DFT results

formula	symmetry	case	theory	remark	result	experimental value
HgRb2Te	Fm-3m, No. 225	-	PET-OMat-S+D3(BJ) (machine-learned potential)	-	cell volume per atom 38.8 Å³ per atom	-
Ag3Ni2Pd5	Pm, No. 6	-	DFT-PBEsol	-	net magnetic moment μ 0.18 Bohr magnetons per atom	-
BiSb3Te6	Cm	-	rVV10	-	cell volume per atom 35.1 Å³ per atom	-
Mg4ZnO5	Immm	at 6 GPa	hybrid DFT (HSE06)	-	theoretical direct band gap 5.753 eV	-
Ag2Ba2S2Se	C2/m, No. 12	-	N12	-	isotropic shear modulus μ (Hill approximation) 16.53 GPa; Young's modulus (Voigt–Reuss–Hill average) 40.76 GPa; νH 0.233; vL (polycrystal) 2.976 km/s; aggregate shear-wave velocity VS 1.756 km/s	-
Cu2Ga2ScY	P-3m1, No. 164	at 3 GPa	DFT (r2SCAN)	-	cell volume per atom 17.2 Å³ per atom	-
CN5Ti2W4	P3m1, No. 156	-	DFT (r2SCAN)	-	E_f -0.70 eV/atom	-
BaCdSn2Te4	P2/m	-	PET-OMAD-S (machine-learned potential)	without LO-TO splitting	highest-frequency Γ mode without LO–TO splitting 128 1/cm	-
YAsO4 (yttrium arsenate)	I41/a, No. 88	at the lattice parameters of ScAsO4	DFT-PBEsol	without LO-TO splitting	highest-frequency Γ mode without LO–TO splitting 886 1/cm	unstrained YAsO4 (I41/amd): highest zone-centre phonon = 888 cm⁻¹ (powder, Raman)
ordered CdGeAs0.5P1.5	C2, No. 5	uniaxial strain ε = +1% along [100]	vdW-DF-cx	-	cell volume per atom 23.5 Å³ per atom	-
Pt2S2Se4Ti	P3m1, No. 156	under biaxial strain of -1.5% in the (0001) plane	rVV10	without LO-TO splitting	highest-frequency Γ mode without LO–TO splitting 312 1/cm	-
Al5As3InSb3	P3m1, No. 156	-1.5% biaxial (11-20) strain at constant perpendicular cell length	DFT-PBEsol	without LO-TO splitting	highest-frequency Γ mode without LO–TO splitting 379 1/cm	-